DFT results

crystal  symmetry  case  functional  remark  result  experiment
AgSc2S4  I4/mmm  -  PET-OMat-S (machine-learned potential)  -  lowest optical phonon at the zone centre (negative if imaginary) -160.0 cm⁻¹  -
La4PbSb2  I-42d, No. 122  (001) in-plane biaxial strain of +2.4%, no out-of-plane cell relaxation  GGA-PBE  -  energy relative to the unstrained cell 13.44 meV/atom; mean in-plane stress, positive in tension 2.481 GPa  -
Mn2ZnAl  P4/mmm  -0.8% uniaxial strain along [001]  GGA-PBEsol  -  mean transverse strain 0.278 %  -
Fe2IrNi2  R-3m, No. 166  -  GGA-PBEsol  not the ground state  volume 12 Å³/atom  -
Ni3Cu3Sn2  Pmm2, No. 25  uniaxial strain ε = -0.5% along [001]  GGA-PBEsol  -  lattice constant a 4.277 Å; lattice constant b 5.358 Å; lattice constant c 4.545 Å; density 9.632 g/cm³; mean distance to the nearest neighbour 2.560 Å; shortest distance from Ni to its first shell of neighbours 2.530 Å  -
ScMn6P4  P-6m2  -  GGA-PBE  -  lattice constant a 6.832 Å; lattice constant c 3.324 Å  -
CoCl2  -  atomically thin sheet, uniaxial strain εxx = +1%, x ∥ shortest lattice vector  r²SCAN  -  net moment 1.0 μB/atom  -
MoVS2Se2  P-6m2, No. 187  -  GGA-PBEsol  -  net moment 0.1 μB/atom  -
gamma-InSe  R3m  +1% uniaxial strain along [0001]  optB88-vdW  without LO-TO splitting  top optical phonon 216 cm-1  unstrained InSe (gamma (layered), R3m): highest zone-centre phonon = 227 cm⁻¹ (Raman)
B3N2P  Cm, No. 8  uniaxial strain ε = +2.4% along [010]  GGA-PBEsol  -  longest distance from B to its first shell of neighbours 1.694 Å; mean transverse strain -0.272 %  -
ZrTiVN  P-6m2, No. 187  (0001) plane strained biaxially by -3%  GGA-PBE  -  density of states within about 0.2 eV of the Fermi level 1.057 states/eV per atom  -
TlAu7O4  C2/m, No. 12  -  r²SCAN  -  mean electron mass 0.40 m_e  -
Li2MnGaO4  C2, No. 5  -  PBE+U  -  lattice constant a 9.832 Å; lattice constant b 8.670 Å; lattice constant c 5.325 Å; β of the conventional cell 96.50 °  -
AlB2N3  R32, No. 155  -  LDA  -  theoretical band gap 2.2 eV  -
ZrTa2N3  C2/m, No. 12  under 10 GPa pressure  r²SCAN  -  density of states within about 0.4 eV of the Fermi level 0.361 states/eV per atom  -
InCuSn2  Pmma  -  GGA-PBE  -  energy of formation 0.1 eV/atom  -